Computed values

Formula  Space group  Case  Theory  Remark  Highest-frequency Γ mode without LO–TO splitting [cm-1]  lab value
GaAlAs2  R3m, #160  -  PET-OMat-S (machine-learned potential)  without LO-TO splitting  360  -
Hg2Zn3Se4Te  R3m  -0.5% biaxial strain in the (0001) plane  Stillinger-Weber (force field)  without LO-TO splitting  319  -
Ga5P3Sb2  R3m, #160  uniaxial strain ∥ [11-20]: +0.8%  SevenNet-0 (machine-learned potential)  without LO-TO splitting  339  -
Nb5Fe  P4/mmm  +0.8% biaxial strain in the (001) plane  MEAM (force field)  without LO-TO splitting  214  -
cubic CdTe  -  -  MACE-MPA-0 (machine-learned potential)  without LO-TO splitting  124  highest zone-centre phonon 141 cm⁻¹ (Raman scattering)
VSi2C3  P3m1, #156  -  DFT-r2SCAN  without LO-TO splitting  811  -
Ag2Bi2O2SSe  P4mm, #99  -  rVV10  without LO-TO splitting  397  -
Zr2S3Te  P3m1, #156  -  r²SCAN+rVV10  without LO-TO splitting  331  -